Computed values

| crystal | symmetry | system | measured | theory | remark | result |
|---|---|---|---|---|---|---|
| ordered Mg0.625Zn0.375S | No. 160 | 5 GPa | - | PBE | - | lattice constant a 3.572 Å; lattice constant c 72.05 Å; density 3.592 g/cm³; mean distance to the nearest neighbour 2.539 Å; shortest distance from Mg to its first shell of neighbours 2.543 Å; longest distance from Mg to its first shell of neighbours 2.615 Å |
| RuV3O8 | Cmmm | - | - | PBE | doubtful | lattice constant a 6.527 Å; lattice constant b 6.575 Å; lattice constant c 5.643 Å; density 5.237 g/cm³; mean distance to the nearest neighbour 1.922 Å; shortest distance from O to its first shell of neighbours 1.914 Å |
| BiSbCr2O6 | No. 146 | - | - | PBE | - | lattice constant a 5.567 Å; lattice constant c 14.37 Å; density 6.856 g/cm³; mean distance to the nearest neighbour 2.086 Å |
| lead zirconate titanate 50/50 (Pb2ZrTiO6) | No. 25 | - | - | PBEsol | - | lattice constant a 4.012 Å; lattice constant b 7.940 Å; lattice constant c 4.264 Å; density 7.939 g/cm³; mean distance to the nearest neighbour 2.036 Å; shortest distance from Zr to its first shell of neighbours 1.969 Å |
| digallium pentatelluride (Ga2Te5) | No. 87 | - | a = 7.913, c = 6.848 Å (X-ray diffraction), density = 5.85 g/cm³ (tetragonal, single crystal, directly measured density) | PBE | - | lattice constant a 8.205 Å; lattice constant c 6.971 Å; density 5.502 g/cm³; mean distance to the nearest neighbour 2.734 Å |
| Ti2ZrHfSi2Ge2 | No. 6 | (100) biaxial strain, ε = -1% | - | r2SCAN | - | lattice constant a 6.872 Å; lattice constant b 3.721 Å; lattice constant c 10.28 Å; density 7.162 g/cm³; mean distance to the nearest neighbour 2.559 Å; shortest distance from Ti to its first shell of neighbours 2.564 Å |
| Mn3Ca2O5 | No. 65 | - | - | PBE+U | - | lattice constant a 4.089 Å; lattice constant b 20.26 Å; lattice constant c 3.270 Å |
| Ti5HfN6 | No. 2 | (100) biaxial strain, ε = -2.4% | - | r2SCAN | - | lattice constant a 2.963 Å; lattice constant b 5.923 Å; lattice constant c 6.846 Å; density 7.286 g/cm³; mean distance to the nearest neighbour 2.078 Å; shortest distance from Hf to its first shell of neighbours 2.134 Å |